First-principles data

We ran optB88-vdW on the IrIn₂BiO₈(010) surface [Cmmm] (10.4 Å film) (remark: not the ground state) and found that its density of states within about 0.2 eV of the Fermi level is 0.258 states/eV per atom, its spin polarisation near the Fermi level is 32.30 % and its largest spin moment on one atom is 0.836 μB.
When Mg₃SiO [Imma] is calculated with r2SCAN, the lattice constant a is 5.900 Å, the lattice constant b is 8.345 Å, the lattice constant c is 5.915 Å, the density is 2.668 g/cm³, the mean distance to the nearest neighbour is 2.239 Å and the mean distance from O to its 6 nearest neighbours is 2.090 Å.
We ran AM05 on Ba2Sr2SeTe3 [Cmmm] and found that its longitudinal speed of sound in a polycrystal is 3.487 km/s, its transverse speed of sound in a polycrystal is 2.011 km/s and its elastic Debye temperature is 197.6 K.
When a bismuth-on-antimony substitution (Bi_Sb) (next to 4 In) in In₅AlP₃Sb₃ [Cm] (1 in 9) is calculated with PBEsol, the substitution energy is 0.4 eV.
We ran r2SCAN on a neutral Ba interstitial in Ba3YFe2O9 [P-3m1] (30-atom cell, from the pure elements) and found that its formation energy is 4.0 eV.
When a hafnium-on-scandium substitution (Hf_Sc) in ScFe₄Ga [F4̄3m] (1 in 4) is calculated with PBEsol, the substitution energy is -0.3 eV.
We ran r2SCAN+rVV10 on the neutral tantalum vacancy (V_Ta) in TaMnCo₂ [Fm3̄m] (32-atom cell, from the pure elements) and found that its formation energy is 4.5 eV.
When a niobium-on-hafnium substitution (Nb_Hf) (site 1 of 2) in Pb₃Hf₂TiO₉ [P3m1] (1 in 4) is calculated with LDA+U (remark: doubtful: the moment doesn't fit the electron count, so bands are partly filled on this k-mesh), the net spin moment of the cell is 0.509 μB and the largest spin moment on one atom is 0.274 μB.
When Ra₂TeF₂ [I4/mmm] is calculated with HSE06, the theoretical smallest direct gap is 3.307 eV.
We ran HSE06 on a neutral Si vacancy (site 3 of 6) in GeSi3 [P3m1] (32-atom cell, Ge-rich) (remark: doubtful: it includes the strain energy of another functional's geometry) and found that its formation energy is 4.0 eV.
We ran MS0 on the ScHfTaO₆(100) surface [P4₂nm] (9.6 Å film) and found that its ionization energy is 7.9 eV.
When CsRbK₂Na₄Se₄ [I4mm] is calculated with rSCAN (remark: doubtful: it includes the strain energy of another functional's geometry), the formation energy is -1.3 eV per atom.
When CdHg3Se3Te [R3m] is calculated with LDA (remark: doubtful: it includes the strain energy of another functional's geometry), the formation energy is -0.2 eV per atom.
We ran HSE06 on Hf₂Zr₃Rh₃ [Immm] and found that its density of states within about 0.2 eV of the Fermi level is 0.715 states/eV per atom.
When the (10-10) surface of ScV2B6 [P6/mmm] (13.6 Å film) is calculated with r2SCAN+D3(BJ)-ATM, the density of states within about 0.2 eV of the Fermi level is 0.269 states/eV per atom.
When In substituting for Ga (site 2 of 6) in Ga6As5Sb [Pm] (1 in 24) is calculated with vdW-DF2 (remark: doubtful: it includes the strain energy of another functional's geometry), the substitution energy is 0.3 eV.
When TiTaNiAu [P4mm] is calculated with r2SCAN, the density of states within about 0.2 eV of the Fermi level is 0.472 states/eV per atom and the mean Fermi velocity is 4.570 10⁵ m/s.
When FeCo3Ni12 [P4/mmm] is calculated with r2SCAN, the lattice constant a is 3.482 Å and the lattice constant c is 14.10 Å.
When the neutral oxygen vacancy (V_O) (site 3 of 3) in La₂MoO₆ [P2₁/c] (36-atom cell) is calculated with HSEsol (remark: doubtful: a label or description may not fit the structure that was computed), the theoretical widest gap near the Fermi level is 2.264 eV, the theoretical gap between filled and empty levels is 1.520 eV, the net spin moment of the cell is 2 μB and the largest spin moment on one atom is 0.500 μB. As measured, undoped La2MoO6 (I-42m) has a band gap of 3.65 eV (powder, absorption edge from reflection spectrum).
We ran GW (G0W0 from HSE06) on a sheet of In2TeSe [P-3m1] (2 layers) and found that its theoretical smallest direct gap is 2.206 eV.
When a lithium-on-copper substitution (Li_Cu) in a sheet of copper metagermanate (1 in 6) is calculated with BLYP, the electron affinity is 6.2 eV.
We ran HSE06 on Hf₅Ru₄Co [P4/mmm] (remark: doubtful: it includes the strain energy of another functional's geometry) and found that its formation energy is -0.8 eV per atom.
We ran rev-vdW-DF2 on the SrHSBr(112̄0) surface [P6₃mc] (4.7 Å film) (remark: doubtful: it includes the strain energy of another functional's geometry) and found that its surface energy is 0.3 J/m².
We ran r2SCAN on Sb substituting for P (site 3 of 4) in In4Al3P4As3 [Cm] (1 in 12) and found that its substitution energy is 1.0 eV.
We ran MACE-MPA-0 (machine-learned potential) on a neutral native sulfur interstitial (Sᵢ) in MgScS₂ [R3̄m] (28-atom cell, from the pure elements) and found that its formation energy is 1.6 eV.
When a (110) film of Ir₂CoGe₄ (about 10 Å thick (on the ordered crystal's own axes)) is calculated with HSE06, the theoretical band gap is 0.0 eV.
We ran mTASK on a cobalt-on-magnesium substitution (Co_Mg) in magnesium metasilicate post-perovskite [Cmcm] (1 in 6) and found that its net spin moment of the cell is 3.001 μB and its largest spin moment on one atom is 2.754 μB.
We ran HSE06 on a neutral native indium interstitial (Inᵢ) in InGa₄AlSb₆ [P2] (24-atom cell) and found that its theoretical gap between filled and empty levels is 0.000 eV.
When the Mg₄GaSn(101) surface [P4/mmm] (3.8 Å film) is calculated with r2SCAN, the density of states within about 0.2 eV of the Fermi level is 0.549 states/eV per atom.
When Fe13Co2Pt [P4/mmm] is calculated with WC, the density of states within about 0.4 eV of the Fermi level is 0.651 states/eV per atom, the spin polarisation near the Fermi level is -19.89 % and the largest spin moment on one atom is 2.661 μB.
When the LuFeO₃ orthoferrite(100) surface (11.0 Å film) is calculated with r2SCAN, the magnetic moment is 1.0 μB per atom.
We ran r2SCAN+D3(BJ) on a copper-on-zinc substitution (Cu_Zn) in La₅Zn₂Sn [I4/mcm] (1 in 8) and found that its substitution energy is 0.4 eV.